Computed values

## U2Ir2In (P4/mbm)
hybrid DFT (HSE06) results
net moment: 0.8 μB per atom

## RbMnBiCl6 (P312)
DFT (r2SCAN) results
net moment: 0.6 μB per atom

## C12H11Cl3CoN6 (P-1), pressure: 2 GPa
r²SCAN+D3(BJ) results
net moment: 0.1 μB per atom

## La2FeTe (R-3m)
hybrid DFT (HSE06) results
net moment: 0.1 μB per atom

## MnIr2Al (P4/mmm)
EV93 results
net moment: 1.0 μB per atom

## Mn2CoSn (F-43m), pressure: 10 GPa
DFT-PBEsol results
remark: doubtful
net moment: 0.8 μB per atom
experimental value: Mn2CoSn (F-43m) at ambient pressure: saturation moment per atom 0.745 μB (polycrystal, 5 K, SQUID)

## FeCo2Ni9 (P4/mmm), at 2 GPa
DFT-PBEsol results
net moment: 0.9 μB per atom

## Na2RuBr6 (R-3)
optPBE-vdW results
net moment: 0.2 μB per atom